Computed values

Crystal	Space group	Case	lab value	Functional	Volume [Å³/atom]
Zn4GeSiO8	I-4	-1% uniaxial strain along [110]	-	r2SCAN	12
LaGaAs	I-4m2	-	-	PET-OMat-S (machine-learned potential)	24
inverse perovskite Sc3AlC	-	-	-	SevenNet-0 (machine-learned potential)	18
1T-HfSe2	-	(0001) in-plane biaxial strain of -3%	-	PET-MAD-S 1.6+D3(BJ) (machine-learned potential)	24
TaMoTe4	P-6m2	-	-	rev-vdW-DF2	26
YTaO2S2	R-3m	-	-	SevenNet-0 (machine-learned potential)	16
simple cubic Sn	-	-	Sn (I41/amd): volume = 27.06 Å³/atom (298 K, diffraction)	PBE	30
Cu2ScAlO4	P-3m1	-	-	SevenNet-0 (machine-learned potential)	12